CuNbN2 (R-3m): theory against experiment

Band gap. Calculations give 0.26 eV with TM, 0.42 eV with G0W0 for the filled bands (from r2SCAN, with r2SCAN's spin-orbit coupling), 0.43 eV with r2SCAN+rVV10, 1.12 eV with HSE06 with spin-orbit coupling, 0.46 eV with r2SCAN meta-GGA, 1.08 eV with r2SCANh, 1.87 eV with PBEsol0, 0.75 eV with DD-r2SCANH with spin-orbit coupling, 0.66 eV with PBEsol+DMFT, 0.46 eV with SCAN, 1.16 eV with HSE06 hybrid DFT and 0.89 eV with an optimally tuned hybrid with spin-orbit coupling. In the lab it is 1.3 eV (optical gap, optical absorption onset).

Lattice constant a. Calculations give 3.134 Å with HSE06 hybrid DFT. Measurements give 3.142 Å (powder).

Lattice constant c. Calculations give 17.38 Å with HSE06 hybrid DFT. Experiment gives 17.385 Å (powder).